Computed values

HSE06 run on SnSb2Te4 in R-3m finished: theoretical lowest direct bandgap = 0.282 eV
HSEsol run on alpha-tin(II) sulfide, (010) surface, 8.0 Å slab finished: theoretical lowest direct bandgap = 1.665 eV [expt.: bulk SnS (orthorhombic puckered-layer (Pmcn), Pnma): smallest direct gap 1.28 eV (300 K, polarized reflection/transmission)]
PW91 run on Sc2Se3 (scandium sesquiselenide) in Pnma, orthorhombic finished: theoretical lowest direct bandgap = 0.262 eV [expt.: Sc2Se3 (Fddd): band gap 2.13 eV]
LDA run on 2H-WSSe in P63mc, hexagonal, isolated sheet, 2-layer-thick film finished: theoretical lowest direct bandgap = 1.135 eV [expt.: WSSe (alloy, P63/mmc): optical gap 1.77 eV (1 layer, micro-photoluminescence peak)]
LDA run on cristobalite-type germanium oxide in P41212, tetragonal, (001) surface, 5.5 Å slab finished: theoretical lowest direct bandgap = 2.381 eV [expt.: bulk GeO2 (rutile, P42/mnm): band gap 4.68 eV (10 K, optical absorption)]
r²SCAN run on ordered ZnSe0.6Te0.4 in Imm2, orthorhombic finished: theoretical lowest direct bandgap = 1.421 eV
r2SCAN+D3(BJ) run on Ga3PAs2 in P3m1, trigonal, (11-20) surface, 9.9 Å slab finished: theoretical lowest direct bandgap = 1.539 eV
vdW-DF-C09 run on VPtSi, (110)-oriented slab, roughly 8 angstroms thick, using the ordered phase's crystallographic axes, outermost silicon atoms replaced by lead (remark: doubtful: the gap is so narrow that the bands may be crossed or inverted) finished: theoretical lowest direct bandgap = 0.076 eV
PBE run on TiPI in P3m1, trigonal, isolated sheet, 2-layer-thick film (remark: doubtful: the gap is so narrow that the bands may be crossed or inverted) finished: theoretical lowest direct bandgap = 0.125 eV
PBE+D3 run on BiSbTe3 in Cm, monoclinic, isolated sheet, 1 monolayer finished: theoretical lowest direct bandgap = 1.041 eV
r2SCAN+D3(BJ) run on SrCaSbI in P4/mmm, tetragonal, (110) surface, 6.6 Å slab finished: theoretical lowest direct bandgap = 1.220 eV
PBE+D3 run on Ga2AlP2Sb in P3m1, trigonal, (11-20) surface, 8.0 Å slab finished: theoretical lowest direct bandgap = 1.237 eV
PBE run on HfSiO4 (hafnium orthosilicate) in Cmmm, orthorhombic, (010) surface, 6.5 Å slab finished: theoretical lowest direct bandgap = 1.986 eV
HSE06 run on MgAl2N2 in R-3m, (11-20) surface, 6.1 Å film finished: theoretical lowest direct bandgap = 1.682 eV
RPBE run on InGa2Al2As5 in Imm2, (010) surface, 6.1 Å film finished: theoretical lowest direct bandgap = 0.602 eV
PBEsol run on Lu2Si3N4O3 in P-421m, tetragonal finished: theoretical lowest direct bandgap = 3.165 eV
vdW-DF-cx run on scheelite-type zirconium orthogermanate finished: theoretical lowest direct bandgap = 3.992 eV
PBEsol run on AgTlSe in Pnma, orthorhombic finished: theoretical lowest direct bandgap = 0.648 eV
HSE06@PBE run on LiAgF4 in P21/c finished: theoretical lowest direct bandgap = 3.752 eV
optB88-vdW run on Ba2Te3 in I41md, tetragonal, (110) surface, 4.7 Å slab finished: theoretical lowest direct bandgap = 1.335 eV
r²SCAN run on YScInN3 in Imm2, orthorhombic finished: theoretical lowest direct bandgap = 1.969 eV
PBE run on ZnO (zinc(II) oxide), (10-10) surface, 11.2 Å slab finished: theoretical lowest direct bandgap = 1.153 eV [expt.: bulk ZnO (wurtzite, P63mc): band gap 3.2 eV]
PBE run on Na3Li3Cl4I2 in P2/m, monoclinic, (110) surface, 10.4 Å slab finished: theoretical lowest direct bandgap = 3.452 eV
PBE+D3(BJ) run on BiSb3Se2Te4 in Cm, sheet, 2 layers finished: theoretical lowest direct bandgap = 0.477 eV
PBE run on cubic BAs in F-43m, (110) surface, 10.2 Å film finished: theoretical lowest direct bandgap = 1.576 eV [expt.: bulk BAs (zinc blende, F-43m): smallest direct gap 4.12 eV (300 K, spectroscopic ellipsometry)]
r²SCAN run on InGaNAs, (11-20)-oriented slab, roughly 7 angstroms thick, using the ordered phase's crystallographic axes, outermost arsenic atoms replaced by antimony finished: theoretical lowest direct bandgap = 0.407 eV
HSE06 run on AlAs (aluminium arsenide), (10-10)-oriented slab, approximately 14 Å thick, with Sb on the outermost As sites finished: theoretical lowest direct bandgap = 1.396 eV
optB88-vdW run on CdI2-type hafnium disulphide, isolated sheet, 2-layer-thick film finished: theoretical lowest direct bandgap = 2.083 eV
PBE0@PBE run on Al4N3F3 in C2, monoclinic, (100) surface, 16.2 Å slab finished: theoretical lowest direct bandgap = 3.778 eV
PBE run on InAlAsSb in P3m1, (11-20) surface, 8.5 Å film finished: theoretical lowest direct bandgap = 1.438 eV
GLLB-SC run on CdI2-type hafnium(IV) selenide, isolated sheet, 2-layer-thick film finished: theoretical lowest direct bandgap = 2.171 eV [expt.: bulk HfSe2 (1T, P-3m1): smallest direct gap 2.02 eV (reflectivity)]
HSE06@PBE run on Sb2S3 (antimony(III) sulfide) in R-3m, rhombohedral finished: theoretical lowest direct bandgap = 0.544 eV [expt.: Sb2S3 (Pnma): smallest direct gap 1.72 eV (single crystal, direct, optical absorption)]